{"compound": "alpha-quartz BeF2", "space_group": "P3121", "system": "(0001) surface, 10.6 Å film", "method": "revTPSS", "electron affinity [eV]": 2.22}
{"compound": "Bi2O2Se (bismuth oxyselenide)", "space_group": "I4/mmm", "system": "(101) face, film thickness 3.7 Å", "method": "HSE06@PBE", "electron affinity [eV]": 3.30}
{"compound": "rock salt caesium bromide", "system": "(001) face, film thickness 10.8 Å", "method": "r²SCAN", "electron affinity [eV]": 0.94}
{"compound": "CaBr2", "system": "neutral Br vacancy in a sheet, 36-atom cell", "method": "HSE06", "remark": "doubtful", "electron affinity [eV]": 2.79}
{"compound": "CSi3", "space_group": "P3m1", "system": "(11-20) face, film thickness 6.7 Å", "method": "PBEsol", "electron affinity [eV]": 4.60}
{"compound": "BiCuSeTe", "space_group": "Pmc2_1", "system": "(010) face, film thickness 4.4 Å", "method": "PBE", "electron affinity [eV]": 3.78}
{"compound": "ZnSe (zinc(II) selenide)", "system": "(110) face, film thickness 12.2 Å", "method": "r²SCAN", "electron affinity [eV]": 3.86, "experiment": "electron affinity 4.12 eV ((110) face, photoemission ionisation energy minus band gap)"}
{"compound": "WMoSSe3", "space_group": "Cm", "system": "sheet, 2 layers", "method": "r2SCAN+rVV10", "remark": "doubtful", "electron affinity [eV]": 4.29}
{"compound": "Mg2SnSiN4", "space_group": "I-4", "system": "(100) surface, 4.7 Å film", "method": "PBEsol", "electron affinity [eV]": 3.59}
{"compound": "Mo2S3Se", "space_group": "P21/m", "system": "sheet, 2 layers", "method": "rev-vdW-DF2", "electron affinity [eV]": 4.65}
{"compound": "BiSbSe3", "space_group": "R3m", "system": "sheet, 2 layers", "method": "r2SCAN+D3(BJ)", "remark": "doubtful", "electron affinity [eV]": 4.90}
{"compound": "ordered Cs0.6K0.4Cl", "space_group": "P4/mmm", "system": "(110) face, film thickness 8.6 Å", "method": "PBE", "electron affinity [eV]": 1.21}